crystal & space group & case & functional & remark & result & observed \\
\hline
MoSi₄C₅ & P3m1 & neutral v(Si) (site 1 of 4), supercell of 40 atoms & DFT (r2SCAN) & doubtful: the average over energy may be far from the value at the Fermi level itself, and can even change the other way & electronic DOS in a window of about ±0.4 eV centered on the Fermi energy 0.195 states/eV per atom & - \\
Si(001) surface & - & hydrogen-terminated film, 15.0 Å thick & LAK & - & ionisation energy 5.21 eV & - \\
Sb₄SSeTe₄ & Pm & - & HSE06@PBE & - & calculated lowest direct band-gap energy E_dir 0.577 eV & - \\
HfSTe & P3m1 & P substituting for S, 1 in 9 & r²SCAN+D3(BJ) & - & energy of substitution 1.83 eV & - \\
Ti₂HfCN₂ & P-3m1 & neutral v(Hf), 24-atom simulation cell, with respect to the elemental phases & DFT (LDA) & - & formation energy 4.12 eV & - \\
Al₂Cu(100) surface & C2/m & 15.9 Å slab & DFT (LDA) & doubtful: it includes the strain energy of another functional's geometry & surface formation energy 1.33 J/m² & - \\
Na₂TaNbO₆ & P4/m & - & MACE-MPA-0+D3(BJ) (machine-learned potential) & doubtful: the cell and its end members may not have kept one structure & mixing energy relative to NaNbO₃ and NaTaO₃ in the P4/mbm structure -1.519 meV/atom & - \\
MoRu & P-6m2 & (11-20) surface, 9.6 Å film & DFT-PBE & - & electronic DOS in a window of about ±0.2 eV centered on the Fermi energy 0.995 states/eV per atom & - \\
Ni6SiSe2 & I4mm & (100) surface, 3.5 Å film & DFT-PBE & doubtful: it includes the strain energy of another functional's geometry & surface formation energy 1.35 J/m² & - \\
ZrTiPt₂Si₂(100) surface & Pmn2₁ & 3.9 Å slab & DFT (LDA) & - & work function φ 4.36 eV & - \\
LaPd₂Ga₃ & P6/mmm & - & DFT-PBEsol & - & lattice parameter a 5.397 angstrom; cell parameter along the c axis 4.264 angstrom & a = 5.444, c = 4.276 Å (diffraction) \\
α-TiO(100) surface & - & 7.9 Å slab & WC & - & work function φ 2.62 eV & TiO (phase not stated): work function 4.7 eV (photoemission spectroscopy) \\
EuGaAl2As & P3m1 & (11-20) surface, 8.5 Å film & DFT-PBEsol & - & work function φ 3.64 eV & - \\
Ga₃PAs₂ & P3m1 & neutral v(P) (site 1 of 2), supercell of 36 atoms & DFT (LDA) & - & average outward movement of the atoms coordinating the defect site -0.305 angstrom; maximum change in position of a host atom 0.767 angstrom & - \\
La₂O₃ & C2/m & Cl(O) (4-fold site), -2.4% (10-10) epitaxial strain, dopant fraction 1/24 & DFT (r2SCAN) & doubtful: it includes the strain energy of another functional's geometry & energy of substitution 4.49 eV & - \\
GeSi₅C₅Sn & Cm & neutral v(Si) (site 2 of 5), supercell of 36 atoms & DFT-PBEsol & - & average outward movement of the atoms coordinating the defect site 0.345 angstrom; maximum change in position of a host atom 0.434 angstrom & - \\
Nb₂GeSe(100) surface & Imm2 & 5.2 Å slab & DFT-PBE & - & surface formation energy 1.86 J/m² & - \\
emplectite (CuBiS₂) & - & (100) surface, 15.4 Å slab & DFT (r2SCAN) & - & calculated energy band gap 0.35 eV & bulk CuBiS2 (Pnma): band gap 1.65 eV \\
CuAlTe2 & I-42d & (110) surface, 8.5 Å film & PBE+D4 & doubtful: it includes the strain energy of another functional's geometry & surface formation energy 0.55 J/m² & - \\
WMoN(110) surface & P2/m & 7.4 Å slab & MACE-MPA-0 (machine-learned potential) & - & surface formation energy 1.84 J/m² & - \\
CdHg₃S₂Te₂ & Cmm2 & - & DFT (LDA) & - & calculated energy band gap 0.00 eV & - \\
PtCoO2 & R-3m & (11-20) surface, 4.2 Å film & PW91 & - & electronic DOS in a window of about ±0.2 eV centered on the Fermi energy 0.873 states/eV per atom & - \\
Hf₃ZrSe₈ & - & sheet & DFT-PBE & - & calculated energy band gap 0.57 eV & - \\
SbBr3 & C2/m & sheet, 4 layers & hybrid DFT (HSE06) & - & ionisation energy 7.06 eV & - \\